r2SCAN predicts that Ge2Sb2Se5 (Cm) has a formation energy of -0.19 eV/atom. PBE+D2 gives CuPt-ordered Ga2PAs (R3m) (remark: doubtful: it includes the strain energy of another functional's geometry) a formation energy of -0.36 eV/atom. PET-OMat-S+D3(BJ) (machine-learned potential) predicts that Ta<sub>3</sub>SbO<sub>10</sub> (Pm, No. 6) (under uniaxial strain of +1.5% in the [010] direction) has a volume of 14.2 Å³/atom. LDA gives B20 CoGe (P2<sub>1</sub>3, No. 198) (external pressure of 2 GPa) a calculated band gap of 0.00 eV. In experiments on CoGe (P213) at ambient pressure, the band gap is 0 eV (metallic, no gap). EAM (force field) gives ordered W<sub>0.5</sub>Mo<sub>0.5</sub>Al<sub>5</sub> (P312, No. 149) (under uniaxial strain of -1% in the [11-20] direction) a volume of 16.9 Å³/atom. PBE predicts that a free-standing 2D crystal of ordered NbS<sub>1.5</sub>Se<sub>0.5</sub> has a density of states within about 0.2 eV of the Fermi level of 0.828 states/eV per atom. MACE-MPA-0 (machine-learned potential) gives RuIr intermetallic (P4/mmm, No. 123) (+2.25% biaxial strain in (001), no Poisson relaxation) a lowest optical phonon at the zone centre (negative if imaginary) of 99.53 cm⁻¹. SevenNet-l3i5+D3(BJ) (machine-learned potential) predicts that yttrium gallium aluminum nitride (Y<sub>3</sub>Ga<sub>2</sub>AlN<sub>6</sub>) (Cm, No. 8) (remark: without LO-TO splitting) has a highest zone-center phonon of 668 cm-1. LAK gives ordered Sn<sub>0.3</sub>Si<sub>0.7</sub> (I-4m2, No. 119) a density of states within about 0.2 eV of the Fermi level of 0.084 states/eV per atom. SevenNet-l3i5 (machine-learned potential) predicts that scandium gallium aluminum oxide (ScGa<sub>2</sub>AlO<sub>6</sub>) (Cm, No. 8) has a shear modulus (Hill average) of 69.87 GPa, a Young's modulus (Hill average) of 181.4 GPa, a Poisson's ratio (Hill average) of 0.298, a longitudinal speed of sound in a polycrystal of 7.326 km/s, a transverse speed of sound in a polycrystal of 3.930 km/s and an elastic Debye temperature of 582.5 K. PBEsol gives orthorhombic MgSiN<sub>2</sub> (biaxially strained by +3% in the (010) plane) a longest distance from Mg to its first shell of neighbours of 2.166 Å and a strain normal to the (010) plane of -2.324 %. LDA predicts that gallium nitride (GaN) has an elastic constant C33 of 402.9 GPa, an elastic constant C44 of 93.61 GPa, a Poisson's ratio (Hill average) of 0.267, a Vickers hardness (empirical estimate) of 16.59 GPa, a longitudinal speed of sound in a polycrystal of 7.448 km/s and a transverse speed of sound in a polycrystal of 4.202 km/s. In experiments on GaN (P63mc), the C33 is 398 GPa (wurtzite, single crystal, bulk), the C44 is 105 GPa (wurtzite, single crystal, bulk), the Poisson's ratio is 0.183 (298 K), the Vickers hardness is 12 GPa (wurtzite, single crystal, 2 N load, average, as-grown, Vickers indentation), the longitudinal speed of sound is 7.8 km/s (from the single-crystal elastic constants) and the transverse speed of sound is 4.44 km/s (from the single-crystal elastic constants). PBE gives ordered In<sub>1.5</sub>Ga<sub>0.5</sub>S<sub>3</sub> (R3, No. 146) a volume of 21.8 Å³/atom. MS2 predicts that GaAl<sub>2</sub>P<sub>2</sub>Sb (P3m1, No. 156) has a volume of 23.3 Å³/atom. PBE gives ordered Ge<sub>1.5</sub>Si<sub>1.5</sub>N<sub>4</sub> (Pm, No. 6) a volume of 11.7 Å³/atom. SevenNet-0 (machine-learned potential) predicts that EuZrS2F2 (P4mm) has a bulk modulus of 102 GPa. PW91 gives Pt<sub>2</sub>LaZn intermetallic (P4/mmm, No. 123) a volume of 19.7 Å³/atom. optB88-vdW predicts that GeBi<sub>2</sub>Te<sub>4</sub> (R3m, No. 160) (biaxially strained by -1.5% in the (0001) plane) has an energy relative to the unstrained cell of 2.999 meV/atom and a mean in-plane stress, positive in tension of -0.936 GPa. PBEsol gives Ga7P4As3 (R3) (+1% biaxial strain in the (0001) plane, other dimensions held) a calculated smallest direct gap of 0.991 eV. WC predicts that Na2ReCl6 (Fm-3m) has a largest spin moment on one atom of 2.127 μB. LDA predicts that PbSiGe<sub>2</sub> (P2, No. 3) (fixed SnSiGe<sub>2</sub> cell) has a density of states within about 0.2 eV of the Fermi level of 0.397 states/eV per atom and a mean Fermi velocity of 10.22 10⁵ m/s. PET-OMat-S+D3(BJ) (machine-learned potential) predicts that Li<sub>2</sub>NbAsO<sub>6</sub> (R3, No. 146) (uniaxially strained by +3% along [0001], zero transverse strain) has an energy relative to the unstrained cell of 3.062 meV/atom and a uniaxial stress, positive in tension of 3.239 GPa. RPBE predicts that Mo<sub>2</sub>Pt<sub>2</sub>Cu intermetallic (I4mm, No. 107) (fixed Mo<sub>2</sub>Ag<sub>2</sub>Cu cell) has a density of states within about 0.2 eV of the Fermi level of 0.683 states/eV per atom. optB88-vdW predicts that tetragonal BiOBr (P4/nmm) has a hole mass (harmonic mean over directions) of 1.153 m_e. PBEsol predicts that yttrium scandium aluminum nitride (YSc<sub>2</sub>AlN<sub>4</sub>) (I4/mmm, No. 139) (under uniaxial strain of +1% in the [100] direction) has a volume of 11.5 Å³/atom. PBE+D3(BJ) gives calcium cadmium bromide (CaCdBr<sub>4</sub>) (C2/m, No. 12) a formation energy of -1.68 eV/atom. PBEsol gives GeSi<sub>2</sub> (P-3m1, No. 164) (remark: doubtful: the gap is so narrow that the bands may be inverted) a hole mass (harmonic mean over directions) of 0.141 m_e. PW91 gives ordered Hf<sub>0.75</sub>Zr<sub>0.25</sub>O<sub>2</sub> (Amm2, No. 38) a calculated smallest direct gap of 4.513 eV. BLYP gives SnZn3O4 (P3m1) (remark: doubtful: it includes the strain energy of another functional's geometry) a formation energy of -1.48 eV/atom. MACE-MPA-0 (machine-learned potential) gives Fe (Fm-3m, No. 225) a bulk modulus of 64 GPa. As measured, Fe (bcc, Im-3m) has a bulk modulus of 169.8 GPa. HSE06@PBE gives B<sub>2</sub>CS (R3m, No. 160) (external pressure of 3 GPa) a calculated band gap of 1.86 eV. PBE predicts that Na<sub>8</sub>InHg<sub>3</sub>Pb<sub>4</sub> intermetallic (P-6m2, No. 187) (biaxially strained by +3% in the (0001) plane) has a volume of 32.0 Å³/atom.